DFT results

LC-ωPBE predicts that Lu substituting for Ca in scheelite-type CaMoO4 (I41/a) (25% Lu) has a calculated gap between filled and empty levels of 6.918 eV, a net spin moment of the cell of 1 μB and a largest spin moment on one atom of 0.534 μB. DFT (PBEsol) gives YRuSn3 (I4mm, #107) (remark: without LO-TO splitting) a top optical phonon of 268 cm⁻¹. r2SCAN meta-GGA gives Li at the Pd position (site 2 of 3) in La2Pd4AgSi3 (P-4m2, #115) (1 in 16) a lattice constant a of 4.344 Å, a lattice constant c of 10.11 Å, a mean distance from the doped site to its 4 nearest neighbours of 2.581 Å and a change in volume per atom of 0.241 %. DFT (PBEsol) gives Zr5Si3N (P-31m, #162) a density of states within about 0.4 eV of the Fermi level of 0.443 states/eV per atom. HSE06 hybrid DFT gives Ga5NPAs3 (Cm, #8) a calculated band gap of 0.6 eV. DFT-LDA gives the (100) surface of Li2TlMnBr6 (P-1, #2) (10.4 Å film) a net moment of 0.4 μB per atom. SOGGA11 predicts that a neutral vacant Au site (next to 11 Au and 1 Ti) in TiAu8 (I4/mmm, #139) (27-atom cell) has a density of states within about 0.4 eV of the Fermi level of 0.692 states/eV per atom. HSE06 hybrid DFT gives the (101) surface of scheelite-type ScVO4 (I41/a) (4.4 Å film) a calculated band gap of 4.9 eV. In experiments on bulk ScVO4 (I41/amd), the optical gap is 3.49 eV (77 K, lowest band of the luminescence excitation spectrum). r2SCAN meta-GGA gives Ni at the Zn position in ilmenite-type ZnTiO3 (1 in 8) a lattice constant a of 5.066 Å, a lattice constant c of 13.85 Å, a mean distance from the doped site to its 6 nearest neighbours of 2.080 Å and a change in volume per atom of -0.365 %. r2SCAN+D3(BJ)-ATM gives N substituting for O (site 3 of 3) in MgY2HfO6 (P21/c) (1 in 24) (remark: doubtful: it includes the strain energy of another functional's geometry) a substitution energy of 5.6 eV. DFT-LDA gives Hf4Te3SeH4I4 (R3m, #160) a calculated band gap of 1.4 eV. DFT (PBEsol) gives a neutral vacant Ni site (site 2 of 3) in La4Ni3Sb8 (P-4m2, #115) (30-atom cell) (remark: doubtful) a density of states within about 0.4 eV of the Fermi level of 0.605 states/eV per atom. HSE06 hybrid DFT gives C at the O position in LiNbO3-type ZnSnO3 (1 in 24) a lattice constant a of 5.280 Å, a lattice constant c of 14.12 Å, a mean distance from the doped site to its 4 nearest neighbours of 2.203 Å and a change in volume per atom of 1.190 %. r2SCAN meta-GGA gives Te at the S position (site 4 of 6) in Sn2S3Se (P3m1, #156) (1 in 18) (remark: doubtful: it includes the strain energy of another functional's geometry) a substitution energy of 0.7 eV. SevenNet-l3i5 (machine-learned potential) gives the (110) surface of CrCoB (Fmmm, #69) (5.3 Å film) a surface energy of 3.2 J/m². PBEsol0 predicts that a neutral vacant Cd site in Sr2CdO3 (Imm2, #44) (30-atom cell) has a calculated widest gap near the Fermi level of 2.523 eV, a calculated gap between filled and empty levels of 1.109 eV, a net spin moment of the cell of 2 μB and a largest spin moment on one atom of 0.270 μB. HSE06 hybrid DFT predicts that MgCd2Hg2S5 (Imm2, #44) has a calculated band gap of 1.5 eV. MVS gives a (110) film of TiPd2Sn (about 9 Å thick, with Pt for the outermost Pd) a calculated band gap of 0.0 eV. r2SCAN meta-GGA gives W3Ga (Pm-3n, #223) a density of states within about 0.4 eV of the Fermi level of 0.361 states/eV per atom. r2SCAN meta-GGA gives Cu substituting for Ru in TiRuFeAl (F-43m) (1 in 8) (remark: doubtful: the cells may be in different spin or electronic states, so their differences needn't come from the stated change) a density of states within about 0.4 eV of the Fermi level of 0.656 states/eV per atom, a spin polarisation near the Fermi level of -50.06 %, a net spin moment of the cell of 5.478 μB and a largest spin moment on one atom of 1.357 μB. mBEEF gives C at the B position (site 2 of 2) in BS2 (P21/c, #14) (1 in 8) a calculated widest gap near the Fermi level of 1.072 eV and a calculated gap between filled and empty levels of 1.072 eV. DFT (PBEsol) gives the (100) surface of Sr2ZnPAs (Cmc21, #36) (4.2 Å film) a mean distance to the nearest neighbour of 2.589 Å, a distance between the film's outermost nuclei of 4.030 Å and a shortest distance between two atoms of 2.343 Å. DFT (PBEsol) gives Mn at the Ir position in IrB (Cmcm, #63) (1 in 16) a density of states within about 0.4 eV of the Fermi level of 0.174 states/eV per atom. OFR2 gives S at the Te position in Sc4As3Te (Cmmm, #65) (1 in 4) a density of states within about 0.4 eV of the Fermi level of 0.292 states/eV per atom.